[DFT-PBEsol] LiPdAl2 (Fm-3m): resistivity at 300 K = 5.8 μΩ cm
[CHGNet 0.3.0 (machine-learned potential)] magnesium indium gallium sulfide (MgInGa₄S₈) (No. 216), -3% [111] uniaxial strain, lateral dimensions fixed (remark: without LO-TO splitting): top optical phonon = 322 cm⁻¹
[DFT (LDA)] Mg₃Pt₂In intermetallic (No. 123): bulk modulus = 86 GPa
[DFT-r2SCAN] InSn2Te3 (P-3m1): energy of formation = -0.29 eV per atom
[GAM] TiSb₂Rh₉ (No. 164): density of states within about 0.4 eV of the Fermi level = 0.850 states/eV per atom
[HSEsol] NbAu₃ intermetallic (No. 166) (remark: doubtful: it relaxed to a cell whose proportions differ from the given one's by over 8%): computed band gap = 0.00 eV
[DFT-HSE06] Ta₃W₂Co intermetallic (No. 123): bulk modulus = 250 GPa
[DFT-PBEsol] molybdenum vanadium copper germanide (MoVCu₂Ge₄) (No. 99): density = 8.379 g/cm³, mean distance to the nearest neighbour = 2.520 Å, lattice constant a = 3.591 Å, lattice constant c = 8.674 Å, mean distance from the Mo site to its 12 nearest neighbours = 2.793 Å
[GFN1-xTB (tight binding)] Ag4LiI5 (R-3m): lowest optical phonon at the zone centre (negative if imaginary) = 31.61 cm⁻¹
[DFT (LDA)] ordered Ga₀.₇₅Al₀.₂₅N (No. 166): volume = 9.0 Å³ per atom
[DFT-PBEsol] chalcopyrite MgSiN2 (I-42d), +3% biaxial strain in the (001) plane, other dimensions held: computed band gap = 3.39 eV [observed: unstrained MgSiN2 (wurtzite-type superstructure, orthorhombic, Pna21): band gap 5.6 eV (powder, X-ray absorption and emission spectroscopy)]
[DFT-PBEsol] Ru₂CuAg intermetallic (No. 47): computed band gap = 0.00 eV
[revTPSS] potassium lanthanum sulfide (KLaS₂) (No. 166), +3% [11̄00] uniaxial strain, lateral dimensions fixed: energy relative to the unstrained cell = 6.218 meV/atom, uniaxial stress, positive in tension = 2.289 GPa
[DFT-PBEsol] Cd₃ZnSSe₂Te (No. 8), uniaxial [010] strain of +3%: energy relative to the unstrained cell = 3.521 meV/atom, uniaxial stress, positive in tension = 1.385 GPa
[DFT (LDA)] hafnium carbide (Hf₃C₂) (No. 164): energy of formation = -0.86 eV per atom
[r2SCAN-L] NbTi₃C₂N₂ (No. 25): net moment = 0.19 μB per atom
[DFT (LDA)] SnGeO4 (Pmmm), +4.5% uniaxial strain along [100]: volume = 10.6 Å³ per atom
[DFT-PBEsol] Mg2Cd2ZnSe5 (Imm2): energy of formation = -0.84 eV per atom
[MACE-MPA-0 (machine-learned potential)] strontium aluminum nitride (SrAlN) (No. 129): lowest optical phonon at the zone centre (negative if imaginary) = 98.85 cm⁻¹
[DFT-r2SCAN] ZnLiSbO₄ (No. 82): mean electron mass = 0.42 electron masses
[r2SCAN+D3(BJ)] VClBr₃ (No. 31), 2 GPa: volume = 28.0 Å³ per atom
[DFT-HSE06] Rh₄Zn₃Al intermetallic (No. 139): volume = 13.3 Å³ per atom
[mTASK] potassium magnesium arsenide (KMg₄As₃) (No. 166), in the KMg₄Sb₃ lattice: computed smallest direct gap = 1.982 eV
[DFT-HSE06] SrRbCO₃F (No. 187), under biaxial strain of +2% in the (101̄0) plane: computed band gap = 5.85 eV
[DFT-PBEsol] beryllium zinc telluride (BeZn₃Te₄) (No. 215), under biaxial strain of +1.5% in the (001) plane (remark: without LO-TO splitting): top optical phonon = 421 cm⁻¹
[DFT-r2SCAN] barium strontium nickel silicide (BaSr₃Ni₄Si₄) (No. 107), 4 GPa: volume = 20.2 Å³ per atom
[DFT-HSE06] La3O4Br (P4/mmm): computed smallest direct gap = 4.187 eV
[MACE-MPA-0 (machine-learned potential)] CaY2Pt2Au (I4mm): volume = 22.4 Å³ per atom
[DFT-PBEsol] RaLi₂SiS₄ (No. 121) (remark: without LO-TO splitting): top optical phonon = 501 cm⁻¹
[DFT-r2SCAN] V₂Mn₃ intermetallic (No. 139) (remark: doubtful: a missing or small moment may come from starting with too little spin, or none): volume = 11.4 Å³ per atom
[MACE-MPA-0 (machine-learned potential)] Mg₂Pb₅S₅Se₂ (No. 160): volume = 25.4 Å³ per atom
[DFT-r2SCAN] Y4CuZn (P4/mmm), on the lattice of Y4AgZn: mean distance to the nearest neighbour = 3.057 Å, mean distance from the Cu site to its 8 nearest neighbours = 3.038 Å